Simulation summary

| Compound | Symmetry | System | expt. | Theory | Volume [Å³ per atom] |
|---|---|---|---|---|---|
| Cd4In6O12Te | I-43m | - | - | r2SCAN meta-GGA | 20.1 |
| γ''-NbNi3 | I4/mmm | - | volume 12.14 Å³/atom (diffraction) | HISS | 11.8 |
| NaBiHf2O6 | R3 | +2% uniaxial strain along [11-20] | - | r2SCAN meta-GGA | 13.5 |
| Ta₄WCr | P4/mmm | - | - | MS1 | 16.2 |
| OII-HfO₂ | - | - | HfO2 (P21/c): volume 11.53 Å³/atom (diffraction) | PET-OMat-S (machine-learned potential) | 10.0 |
| magnetite (Fe₃O₄) | Fd3̄m | - | volume 10.57 Å³/atom (293 K, diffraction) | CHGNet 0.3.0 (machine-learned potential) | 11.1 |
| TiAl3-type NbGa₃ | - | uniaxial strain ε = -0.8% along [001] | unstrained NbGa3 (I4/mmm): volume 15.69 Å³/atom (diffraction) | DFT (PBEsol) | 15.4 |
| Mg₂Cd₂Zn₂Se₅S | C2 | - | - | r2SCAN meta-GGA | 25.2 |
| Rb₂AgCuTe₂ | P6̄m2 | - | - | DFT (PBEsol) | 31.9 |
| NbCu₂Al | P6₃/mmc | - | - | SevenNet-0 (machine-learned potential) | 14.6 |
| OsSi₄P₄ | P1 | uniaxial strain ε = -1.5% along [010] | - | DFT (PBEsol) | 16.5 |
| In2Ga4SbP5 | Cm | - | - | DFT (PBEsol) | 23.0 |